DFT results

We ran rVV10 on alpha-quartz silicon dioxide and found that its calculated smallest direct gap is 5.922 eV. Experiment gives SiO2 (P42/mnm) an optical gap of 8.75 eV (single crystal, 290 K, optical absorption threshold).
When barium nickel bromide (BaNiBr6) (R-3m) is calculated with PBEsol, the volume is 27 Å³/atom.
When intermetallic Ti2W5 (R-3m) is calculated with HSE06, the density of states within about 0.2 eV of the Fermi level is 0.666 states/eV per atom.
We ran PBEsol on In4NAs3 (R3m) (ε_biax = -2.4% in the (0001) plane, all other strains zero) and found that its density of states within about 0.2 eV of the Fermi level is 0.108 states/eV per atom, its energy relative to the unstrained cell is 13.16 meV/atom and its mean in-plane stress, positive in tension is -3.735 GPa.
We ran HSE06 on Ruddlesden-Popper Sr2TiO4 (I4/mmm) (+1.2% shear strain between [110] and [001]) and found that its calculated band gap is 3.5 eV. When unstrained Sr2TiO4 (I4/mmm) is measured, the band gap is 3.52 eV (powder, 295 K, diffuse reflectance).
We ran HSE06 on MgZnSe2 (I-42d) and found that its calculated smallest direct gap is 3.028 eV.
When TaZrMo2P4 (Pmm2) is calculated with PBEsol, the formation energy is -0.9 eV/atom.
We ran PBEsol on Rb2TlSbO4 (Imm2) (on the lattice of Rb2TlPO4) (remark: without LO-TO splitting) and found that its highest zone-center phonon frequency is 774 cm-1.
We ran PBEsol on magnesium copper gallium sulfide (MgCu2Ga2S5) (Cm) and found that its volume is 19 Å³/atom.
When AgH4WNS4 (I-4) is calculated with HSE06+D3(BJ), the volume is 16 Å³/atom.
When Cd7S6Se (R3m) is calculated with r2SCAN, the formation energy is -0.8 eV/atom.
When cadmium zinc lead arsenide (CdZnPb2As4) (I-4) is calculated with PET-OMAD-S (machine-learned potential), the elastic constant C44 is 27.01 GPa, the Poisson's ratio (Hill average) is 0.313, the longitudinal speed of sound in a polycrystal is 3.363 km/s, the transverse speed of sound in a polycrystal is 1.754 km/s and the elastic Debye temperature is 192.8 K.
We ran HSE06 on cadmium manganese sulfide (Cd2MnS3) (P63mc) (remark: not the ground state) and found that its calculated band gap is 1.9 eV.
We ran PET-MAD-S 1.6+D3(BJ) (machine-learned potential) on Au4S4IBr3 (P1) and found that its formation energy is -0.2 eV/atom.
When MoSnS2Se2 (Pm) is calculated with BEEF-vdW, the volume is 25 Å³/atom.
We ran PBEsol on calcium silver phosphide (CaAg2P) (Cm) and found that its density of states within about 0.2 eV of the Fermi level is 0.436 states/eV per atom and its mean Fermi velocity is 4.380 10⁵ m/s.